DFT results

| Crystal | Symmetry | Case | experiment | Method | Remark | Result |
|---|---|---|---|---|---|---|
| trigonal selenium | No. 154 | +1% biaxial strain parallel to (0001), zero out-of-plane strain | - | r²SCAN+D3(BJ) | - | avg. NN distance r_NN 2.382 angstrom; shortest Se–neighbor distance in the first coordination shell 2.382 angstrom; longest center-to-vertex distance in the Se coordination polyhedron 2.382 angstrom |
| bct tin | No. 139 | - | Sn (metallic, I41/amd): Debye temperature = 200 K | GGA-PBE | - | Debye temperature (elastic) 112.4 K |
| Cu3PSb | Pmm2 | - | - | GGA-PBE | - | G_Hill 24.62 GPa; aggregate Young's modulus Y (VRH) 66.82 GPa |
| Fe (iron) | No. 139 | - | Fe (Im-3m): volume = 11.76 Å³/atom (298 K, diffraction) | GGA-PBE | - | volume 10.8 A^3/atom |
| PbCdH4 | P4/mmm | at 4 GPa | - | WC | - | DOS near E_F (about ±0.2 eV) 0.112 states/eV per atom |
| ordered W₀.₅Mo₀.₅N | No. 156 | (0001) in-plane biaxial strain of +1.2% | - | PET-MAD-S 1.6 (machine-learned potential) | - | volume 12.0 A^3/atom |
| Cu₆TaTi | No. 25 | shear strain of +3.6% between the [100] and [001] directions | - | revTPSS | - | DOS near E_F (about ±0.2 eV) 0.481 states/eV per atom |
| CHfN₂Ti₂ | No. 107 | (001) in-plane biaxial strain of -2.4% | - | PET-MAD-S 1.6 (machine-learned potential) | - | strain energy per atom 26.04 meV per atom; average in-plane normal stress (+ tensile, − compressive) -17.44 GPa |
| GeS₄Sb₂ | No. 119 | - | - | AM05 | - | volume 22.6 A^3/atom |
| AlCdInO₄ | No. 74 | shear strain of +1.12% between the [001] and [100] directions | - | vdW-DF | - | calculated band gap 1.58 eV |
| ordered Sn₀.₃₇₅Ge₀.₆₂₅ | No. 156 | ε_[112̄0] = +2.25%, uniaxial | - | GGA-PBEsol | - | volume 27.4 A^3/atom |
| ordered InP₀.₅Sb₀.₅ | No. 115 | - | - | PBEsol+D3(BJ)-ATM | - | bulk modulus 57 GPa |
| Ni3Sn4 | C2/m | +0.8% biaxial strain in the (010) plane | - | PET-OMAD-S (machine-learned potential) | - | strain energy per atom 1.028 meV per atom; average in-plane normal stress (+ tensile, − compressive) 1.185 GPa |
| N₈Si₃Zr₃ | No. 166 | - | - | GGA-PBEsol | - | lattice parameter along the a axis 5.879 angstrom; c-axis lattice parameter 15.18 angstrom; density 5.153 g/cm3; avg. NN distance r_NN 1.972 angstrom |
| LaIn3 | Pm-3m | - | - | PW91 | - | DOS near E_F (about ±0.2 eV) 0.526 states/eV per atom; average Fermi velocity 5.930 10⁵ m/s; G_Hill 27.25 GPa; aggregate Young's modulus Y (VRH) 69.27 GPa; single-crystal elastic constant C11 83.16 GPa; single-crystal elastic constant C12 34.07 GPa |
| ordered Mg₀.₅Zn₀.₅O | No. 6 | (001) in-plane biaxial strain of -1% | - | GGA-PBE | - | strain energy per atom 2.278 meV per atom; average in-plane normal stress (+ tensile, − compressive) -3.501 GPa |
| VFeP2S6 | C2 | - | - | rVV10 | - | min. optical phonon freq. at Γ (imag. as negative) 47.12 cm-1 |
| Al₆TaTi | No. 65 | (001) in-plane biaxial strain of -1% | - | EAM (force field) | doubtful: it relaxed to a cell whose proportions differ from the given one's by over 8% | strain energy per atom 1.578 meV per atom; average in-plane normal stress (+ tensile, − compressive) -1.549 GPa |
| MoN₅Ti₄ | No. 166 | - | - | GGA-PBEsol | doubtful | DOS near E_F (about ±0.2 eV) 0.409 states/eV per atom |
| ordered Mg₀.₅Cd₀.₅S₀.₅Te₀.₅ | No. 160 | (112̄0) in-plane biaxial strain of -0.5% | - | GGA-PBE | - | min. optical phonon freq. at Γ (imag. as negative) 51.65 cm-1 |
| InScN2 | P3m1 | - | - | DFT-LDA | without LO-TO splitting | ω_max(Γ) 573 cm-1 |
| Co4PtGe | P-6m2 | - | - | MACE-MPA-0 (machine-learned potential) | - | min. optical phonon freq. at Γ (imag. as negative) -40.28 cm-1 |
| cubic perovskite cesium zinc trifluoride | - | - | - | GGA-PBEsol | - | CBM effective mass 0.39 m₀ |
| ordered NiGe₀.₄Si₀.₆ | No. 12 | - | - | r²SCAN | - | E_form -0.18 eV/atom |
| CrSb₂Ti | No. 164 | - | - | r²SCAN | doubtful | DOS near E_F (about ±0.2 eV) 0.366 states/eV per atom; average Fermi velocity 2.806 10⁵ m/s; near-E_F spin polarization -20.37 %; maximum atom-resolved spin moment 2.692 Bohr magnetons |
| ordered In₀.₂₅Ga₀.₂₅Al₀.₅Sb | No. 25 | under 2 GPa pressure | - | PET-OMAD-S (machine-learned potential) | - | min. optical phonon freq. at Γ (imag. as negative) 38.63 cm-1 |
| Br₅Cs₃Mg | No. 140 | - | - | HSE | - | calculated lowest direct bandgap 5.114 eV |
| CGa₄ | No. 215 | under 4 GPa pressure | - | r²SCAN | - | volume 15.1 A^3/atom |
| anti-La2O3-type Mg₃Sb₂ | - | ε_[0001] = +1.6%, uniaxial | unstrained Mg3Sb2 (hexagonal, P-3m1): band gap = 0.82 eV | PBEsol0 | doubtful: the k-points may have missed a band edge, or a crossing of bands | calculated band gap 1.33 eV |
| TiSi (titanium monosilicide) | No. 65 | under 2.5 GPa pressure | - | DFT-LDA | - | DOS near E_F (about ±0.2 eV) 0.507 states/eV per atom |
| Cd₆SSe₂Te₃ | No. 156 | - | - | Stillinger-Weber (force field) | - | G_Hill 24.87 GPa; aggregate Young's modulus Y (VRH) 63.63 GPa; single-crystal elastic constant C11 82.11 GPa; single-crystal elastic constant C12 31.32 GPa; single-crystal elastic constant C13 29.13 GPa; single-crystal elastic constant C33 88.83 GPa |
| ordered InTe₀.₅Se₀.₂₅S₀.₂₅ | No. 156 | - | - | PBE0 | - | calculated lowest direct bandgap 1.321 eV |